formula	space group	system	functional	remark	volume [Å³ per atom]	expt.
intermetallic TaCoCuAl	F-43m, no. 216	-	r2SCAN	-	13.2	-
AlPS2Se2	P1	-	PET-OMAD-S (machine-learned potential)	-	23.8	-
intermetallic ZrAl3	R-3m, no. 166	-	r2SCAN	-	17.0	ZrAl3 (I4/mmm): volume 17.26 Å³/atom (diffraction)
WMo2Ru2	Fmm2	-	HSE06	-	15.0	-
Sr2CaF6 (strontium calcium fluoride)	Immm, no. 71	-	optB88-vdW	-	15.6	-
intermetallic WPd2	Immm, no. 71	-	EAM (force field)	-	16.1	-
intermetallic HfLi2	P6/mmm, no. 191	-	LDA	-	17.3	-
intermetallic MgAgCu	P4/nmm, no. 129	-	PBEsol	doubtful: it relaxed to a cell whose proportions differ from the given one's by over 8%	15.5	-
Sn2Ge2SSe3	R3m	-	HSE06	-	25.0	-
CaZrGeO5	C2/c, no. 15	biaxially strained by -1.6% in the (001) plane	rigid-ion Morse (force field)	-	13.4	-
BeTe	F-43m	-2.25% uniaxial strain along [110]	CAM-B3LYP	-	22.1	-
HfTe2 (hafnium telluride)	C2/m, no. 12	-	r²SCAN+D3(BJ)	-	30.8	-
intermetallic HfAgZn	P-6m2, no. 187	-	r²SCAN-L	-	17.6	-
intermetallic Ta4Au	Fmmm, no. 69	-	BEEF-vdW	-	18.3	-
Cu3Si	I4/mmm	-	r²SCAN+rVV10	-	11.5	-
Na2H2Cl3F	Pm, no. 6	-	PBEsol	-	19.0	-
Sr2K2NiO2Se2	I4/mmm, no. 139	-	r²SCAN+rVV10	-	20.7	-
MgAg2GeS4	I-4	-	r2SCAN	-	22.4	-
intermetallic MoNi4	I4/m, no. 87	biaxially strained by -3% in the (001) plane	LDA	-	10.7	unstrained MoNi4 (I4/m): volume 11.66 Å³/atom (diffraction)
Co4AlSi3	Im-3m	-	PET-OMat-S (machine-learned potential)	-	10.9	-
BeZn3S2Se2	Cmm2, no. 35	biaxially strained by +1% in the (001) plane	PBEsol	-	19.5	-
TiAl3-type VPd3	-	-	MACE-MPA-0 (machine-learned potential)	-	14.8	volume 14.34 Å³/atom (diffraction)
CuInSiS4	I-4, no. 82	-	MS0	-	22.0	-
V3GaN (vanadium gallium nitride)	Cmcm, no. 63	-	r²SCAN+D3(BJ)-ATM	-	11.6	-
BaAs2 (barium arsenide)	P2_1/m, no. 11	-	MS0	-	29.5	BaAs2 (Pc): volume 28.99 Å³/atom (diffraction)
CsHgInI6 (cesium mercury indium iodide)	P312, no. 149	-	LDA	-	45.6	-
intermetallic Cr2Pt4NiPd	I4/mmm, no. 139	-	r2SCAN	-	14.2	-
intermetallic VW3	Fm-3m, no. 225	-	SOGGA	-	14.9	-
VSiSb	P4/nmm, no. 129	-	PBEsol	-	16.0	-
wurtzite MgS	P63mc	-	PBEsol	-	22.5	MgS (Fm-3m): volume 17.61 Å³/atom (diffraction)
SrCaO4	C2	+1.5% biaxial strain in the (001) plane	HSE06	-	14.3	-
intermetallic RhCu2Ga	P4/mmm, no. 123	-	r2SCAN	-	12.6	-